formula & symmetry & system & functional & result \\
\hline
KYZrO$_4$ & P$\bar{4}$2$_1$m & - & r2SCAN & cell volume per atom 15.2 Å³/atom \\
Nb$_5$WOs$_2$ & P$\bar{4}$m2 & O interstitial & r2SCAN & interstitial oxygen binding energy 1.31 eV; relaxation volume of one O interstitial 8.7 Å3; ΔM$_{tot}$ of the cell on adding one O atom 0.00 Bohr magnetons \\
HfZr2Ge & P42/n & (310) surface & PBEsol & E$_{surf}$ 2.01 J m⁻² \\
Na$_2$Mg$_2$NiGa$_4$Al$_{18}$Ti$_2$O$_{41}$ & Cm & - & HSE06 & calculated smallest direct band-gap energy E$_g$,dir 2.99 eV \\
NaLuSiO4 & Pnma & - & an estimate of Ce³⁺'s light (PBEsol ΔSCF and a learned potential's force constants) & Ce(III) luminescence Stokes shift (est.) 0.29 eV; estimated bandwidth of each component of the Ce³⁺ emission doublet at 300 K 229 meV \\
Lu$_5$Pd$_4$Pt$_5$ZnSn$_4$ & I$\bar{4}$ & - & r2SCAN & total magnetic moment per atom 0.00 μB per atom \\
KAlOS & Cmce & - & r2SCAN+rVV10 & ΔE$_f$ -2.17 eV per atom \\
Y$_3$Ni$_4$ & Cmcm & - & r2SCAN & modulus of rigidity 25 GPa; modulus of elasticity 70 GPa \\
KPb12MoS14 & R-3 & - & r2SCAN+rVV10 & ΔE$_f$ -0.69 eV per atom \\
RbGdO$_2$ & R$\bar{3}$m & - & PBEsol ΔSCF, scaled to measurement & estimated position of the lowest-energy 4f–5d absorption of trivalent cerium 2.37 eV \\
Cs6Pb5InBr18 & P-1 & - & r2SCAN & r2SCAN-calculated ε$_{inf}$ 4.15 \\
Na3Ga3Te2O12 & Ia-3d & - & PBEsol & cell volume per atom 11.9 Å³/atom \\